trigonal BiAlO3 [#156] by SevenNet-0+D3(BJ) (machine-learned potential) -> enthalpy of formation -1.84 eV/atom
ZrSiO4 [F-43m], -1.5% biaxial strain in the (110) plane by GW (G0W0@PBEsol) -> calculated energy band gap 7.15 eV [measured: unstrained ZrSiO4 (I41/amd): band gap = 7.1 eV (estimate from synchrotron-excited luminescence spectra)]
hexagonal Pd6GeSi2 [#174], uniaxially strained by +2% along [0001], zero transverse strain by SCAN (remark: doubtful: the k-mesh, or the interpolation on it, may be too coarse) -> N(E) within ~0.2 eV of E_F 0.204 states/eV per atom
half-Heusler MnPtSb by r2SCAN -> mean atomic volume 20.0 Å³ per atom [measured: volume = 19.86 Å³/atom (diffraction)]
SiSn [P63mc], +0.5% biaxial strain in the (0001) plane by optB88-vdW (remark: doubtful: the gap is so narrow that the bands may be crossed or inverted) -> calculated energy band gap 0.03 eV
trigonal Al2PAs [#156] by PBE -> directionally averaged hole effective mass (harmonic mean) 0.378 m_0
trigonal MgHgZnS3 [#156], -1.6% equibiaxial strain in (0001) by PW91 -> calculated energy band gap 0.90 eV
hexagonal WMoS2Se2 [#187], +1% uniaxial deformation along [1-100] by PBE -> calculated energy band gap 0.53 eV [measured: WMoS2Se2 (alloy, P63/mmc): optical gap = 1.74 eV (nanostructure, UV-Vis absorbance)]
MgZn4O5 [Imm2], +2.4% uniaxial strain along [010], other dimensions held by r2SCAN -> mean nearest-neighbour (NN) spacing 1.986 Å, shortest O nearest-neighbour distance 1.969 Å, longest O bond length in the first coordination shell 1.999 Å
GeSi7 [Amm2], at 6 GPa by GFN1-xTB (tight binding) (remark: without LO-TO splitting) -> highest optical phonon frequency at Γ 492 cm^-1
zinc blende SiGe by GW (G0W0@PBE) -> calculated direct band gap 2.470 eV
hexagonal carborundum [#194] by LDA -> N(E) within ~0.2 eV of E_F 0.110 states/eV per atom